* trigonal Al2AsSb (P3m1, No. 156), v_{Sb}^{×} center, 36-atom cell: mBJ (remark: doubtful) total magnetic moment per cell 0.327 μ_B, maximum site-projected spin moment 0.016 μ_B
* (11-20) rhombohedral AgInTe2 surface (R3m, No. 160), 7.0 Å film: PBE theoretical electronic band gap 0.54 eV; vs measured: bulk AgInTe2 (I-42d): band gap = 0.96 eV
* monoclinic GeSi2O6 (C2, No. 5), Al_{Ge} center, 1 in 4: PBE total magnetic moment per cell 0.999 μ_B, maximum site-projected spin moment 0.154 μ_B
* (11-20) trigonal TiNbC surface (P3m1, No. 156), 4.6 Å film: PBEsol electronic density of states near the Fermi level (within about 0.2 eV) 0.697 states/eV per atom
* rhombohedral TiNbC2 (R-3m, No. 166), P_{C} center, 1 in 14: WC electronic density of states near the Fermi level (within about 0.4 eV) 0.339 states/eV per atom
* cubic CsKNiF6 (F-43m, No. 216), v_{F}^{×} center, 36-atom cell: PBEsol average outward displacement of the defect's nearest neighbors -0.027 angstrom, maximum host-atom displacement 0.984 angstrom
* rhombohedral CuAlTe2 (R-3m, No. 166), Al_{Te}^{×} center, 28-atom cell, from the pure elements: PET-OMat-S (machine-learned potential) defect formation enthalpy ΔHf 1.49 eV
* (11-20) hexagonal LiFeN surface (P63mc, No. 186), 4.4 Å film: PBEsol (remark: doubtful) work function Φ 3.67 eV
* hexagonal TlGaSSe (P-6m2, No. 187), Fe_{Ga} center, 1 in 8: HSE06 theoretical largest Eg near the Fermi energy 0.574 eV, theoretical E_LUMO − E_HOMO 0.574 eV, total magnetic moment per cell 5 μ_B, maximum site-projected spin moment 3.630 μ_B
* tetragonal TaNbC2 (P4/mmm, No. 123): PET-OMat-S (machine-learned potential) lowest Γ-point phonon frequency excluding acoustic modes (imaginary reported as negative) 165.9 1/cm
* monoclinic Ge2SSe (P21/m, No. 11), 2D form, 2 layers: r2SCAN electron affinity 3.51 eV
* rhombohedral In4AlP5 (R3m, No. 160): PET-MAD-S 1.6 (machine-learned potential) Debye temperature (elastic) 313.3 K
* monoclinic MoFeAl6 (C2/m, No. 12): EAM (force field) (remark: doubtful: it relaxed to a cell whose proportions differ from the given one's by over 8%) average volume per atom 16.3 A^3/atom
* orthorhombic WMo3S8 (Pmm2, No. 25), v_{S}^{×} center (site 1 of 4), 24-atom cell, from the pure elements: vdW-DF (remark: doubtful: it includes the strain energy of another functional's geometry) defect formation enthalpy ΔHf 2.63 eV
* trigonal KAgBr2 (P-3m1, No. 164): PW91 (remark: without LO-TO splitting) ω_max(Γ) 141 1/cm
* trigonal InAl2N3 (P3m1, No. 156), C_{N} center (site 4 of 6), 1 in 18: PBEsol (remark: doubtful: the moment doesn't fit the electron count, so bands are partly filled on this k-mesh) total magnetic moment per cell 0.751 μ_B, maximum site-projected spin moment 0.190 μ_B
* tetragonal Cs2Pb2IBr5 (I4/mmm, No. 139): r2SCAN (remark: doubtful: the cell and its end members may not have kept one structure) CsPbBr3–CsPbI3 mixing energy (Pm-3m endmembers as reference) 3.875 meV atom⁻¹
* (001) theta-Al2O3 surface, 11.0 Å film: PBE ionisation energy 6.55 eV
* (001) baddeleyite-type TiO2 surface (P21/c, No. 14), 10.0 Å film: r2SCAN theoretical electronic band gap 3.19 eV; vs measured: bulk TiO2 (phase not stated): band gap = 3.0 eV (bulk)
* tetragonal Ge2Si5C (I-4, No. 82), Ge_{C}^{×} center, 32-atom cell: r2SCAN average outward displacement of the defect's nearest neighbors 0.342 angstrom, maximum host-atom displacement 0.342 angstrom
* tetragonal CaH2 (P42/mnm, No. 136): PBE bulk modulus K 39 GPa
* (010) orthorhombic HfTiNbN3 surface (Imm2, No. 44), 4.4 Å film: PBEsol average nearest-neighbour interatomic distance 2.135 angstrom, slab thickness between the outermost nuclei 2.579 angstrom, smallest interatomic separation 2.102 angstrom
* 2H-WS2 (P63/mmc), sheet, 1 layer: r2SCAN+rVV10 cleavage energy 0.37 J m⁻²
* Al2MnCu (P4/mmm), (110) surface, 6.0 Å film: optB88-vdW magnetic moment per atom 0.70 μB per atom